First-principles data

Within DFT (PBE), CoBiTe (P2/m) (+1.2% uniaxial strain along [100]) is found to have a volume of 22.8 Å³/atom.

Within SevenNet-l3i5 (machine-learned potential), YbNiSb (F-43m) (+2.4% biaxial strain in the (001) plane) is found to have a volume of 22.3 Å³/atom. Experiment gives unstrained YbNiSb (F-43m) a volume of 20.23 Å³/atom (diffraction).

Within DFT (PBEsol), Bi2RuFeO6 (R3, rhombohedral) (biaxially strained by -1% in the (0001) plane) is found to have a volume of 12.1 Å³/atom.

InScN2 (P3m1) was studied in SevenNet-0 (machine-learned potential), where its volume equals 15.3 Å³/atom.